Simulation summary

At the rVV10 level, LiH3S2 (C2/m) shows a volume of 16 Å³ per atom.
According to GGA-PBEsol, Be2CdZn2S5 (R3m) (+1% biaxial strain in the (11-20) plane) has an E_strained − E_unstrained of 1.738 meV/atom and a mean in-plane stress (negative in compression) of 1.527 GPa.
Measurements on PtS (P42/mmc) find a volume of 18.36 Å³/atom (diffraction). According to HSE, tetragonal platinum(II) sulfide has a volume of 19 Å³ per atom.
At the r²SCAN level, TaWMo4 (Cmmm) (-3% biaxial strain in the (010) plane, other dimensions held) shows a lowest zone-centre optic mode frequency (negative when imaginary) of 152.9 cm-1.